First-principles data

* zinc-blende AlAs (space group F-43m), (110) surface, 18.2 Å film: HSE06@PBE calculated minimum direct band gap 2.239 eV [experiment: bulk AlAs (zincblende, F-43m): smallest direct gap 2.95 eV (300 K)]
* ZrPtS2Se2 (space group Pm), sheet, 2 ML: DFT (LDA) calculated bandgap 0.4 eV
* ordered SrSe0.5S0.5 (110) surface (space group P4/mmm), 9.3 Å thin film: DFT (LDA) electron affinity χ 1.8 eV
* PdSeS (space group P21/c): LAK (remark: doubtful: it includes the strain energy of another functional's geometry) formation energy per atom -0.3 eV atom⁻¹
* Ti (space group Cmcm): DFT-PBEsol cell parameter a 2.894 Å, b-axis length 5.016 Å, lattice constant c 4.584 Å, ρ_calc 4.779 g/cm³, mean nearest-neighbour (NN) spacing 2.836 Å, mean nearest-neighbour (NN) distance of titanium for a coordination number of 12 2.866 Å [experiment: Ti (hexagonal, P63/mmc): density 4.507 g/cm³ (298 K)]
* AlVC2 (11-20) surface (space group P63mc), 4.9 Å thin film: DFT-PBEsol mean nearest-neighbour (NN) spacing 1.872 Å, distance between the top and bottom atomic planes of the slab 3.427 Å, minimum atomic pair distance r_min 1.813 Å
* TiGeSi (space group F222), (110) surface, 6.3 Å film: DFT (LDA) (remark: doubtful: it includes the strain energy of another functional's geometry) surface energy σ 1.9 J/m^2
* Hg3Se2Te (010) surface (space group Imm2), 6.8 Å thin film: PBE+D3(BJ) electron affinity χ 4.5 eV
* hcp silver (space group P63/mmc), boron on a lattice site (BAg), 1/36 substitution: DFT-r2SCAN DOS near EF (about ±0.4 eV) 0.270 states/eV per atom
* Nb3Ga2 (space group P4/mbm), (100) surface, 6.9 Å film: DFT-PBEsol DOS near EF (about ±0.2 eV) 0.910 states/eV per atom
* NaCl-type calcium sulfide (110) surface, 10.0 Å thin film: DFT-PBEsol calculated minimum direct band gap 1.867 eV [experiment: bulk CaS (NaCl type, Fm-3m): smallest direct gap 5.34 eV (single crystal, 2 K, direct gap at X point)]
* BaSrTi2O6 (space group Fm-3m): DFT-PBE (remark: doubtful: the cell and its end members may not have kept one structure) formation energy referenced to the I4/mcm phases of SrTiO3 and BaTiO3 7.656 meV/atom
* Be4NiSi (space group F-43m), neutral beryllium on the nickel site (BeNi), 24-atom simulation cell, with respect to the elemental phases: DFT-PBEsol formation energy 2.2 eV
* M'-type yttrium tantalate (010) surface, 16.6 Å thin film: DFT-PBE calculated minimum direct band gap 4.251 eV [experiment: bulk YTaO4 (C2/c): band gap 5.0 eV (transmittance)]
* TiRh (11-20) surface (space group R-3m), 5.9 Å thin film: vdW-DF-cx DOS near EF (about ±0.2 eV) 1.028 states/eV per atom
* GeSi2 (space group C2/c), (001) surface, 12.9 Å film, hydrogen-capped: HSE06@PBE electron affinity χ 3.5 eV
* TiTaSi4 (010) surface (space group Amm2), 5.3 Å thin film: DFT-PBE mean nearest-neighbour (NN) spacing 2.496 Å, distance between the top and bottom atomic planes of the slab 3.840 Å, minimum atomic pair distance r_min 2.377 Å
* cristobalite-like germanium diselenide (space group I-42d): DFT-PBEsol V/N 27 Å^3/atom
* silicon-I, arsenic on a lattice site (AsSi), 1/54 substitution: DFT-PBEsol cell parameter a 5.435 Å, avg. dopant–NN distance (4 neighbors) 2.428 Å, relative change in volume per atom -0.023 %
* InTiAs2 (space group P3m1), (11-20) surface, 8.4 Å film: DFT-PBEsol (remark: doubtful: it includes the strain energy of another functional's geometry) surface energy σ 0.2 J/m^2
* HfZrCN (space group R3m): DFT-PBE DOS near EF (about ±0.2 eV) 0.247 states/eV per atom, average Fermi velocity 8.385 10⁵ m/s
* HfTiSi2 (space group Pmc21), (010) surface, 5.1 Å film: DFT-PBE surface energy σ 2.3 J/m^2
* ordered Sb2S1.5Se1.5 (space group Pmc21), tellurium incorporated on the selenium sublattice (TeSe) (5-fold site), 1/12 substitution: DFT-HSE06 calculated largest gap near EF 1.248 eV, calculated gap between the highest occupied and lowest unoccupied levels 1.248 eV [experiment: Sb2S1.5Se1.5 (alloy, Pnma): band gap 1.33 eV (nanostructure, optical absorption)]
* ordered W0.5Mo0.5SeTe (space group Pm), sheet, 1L nanosheet: PET-MAD-S 1.6 (machine-learned potential) (remark: doubtful: it includes the strain energy of another functional's geometry) formation energy per atom -0.4 eV atom⁻¹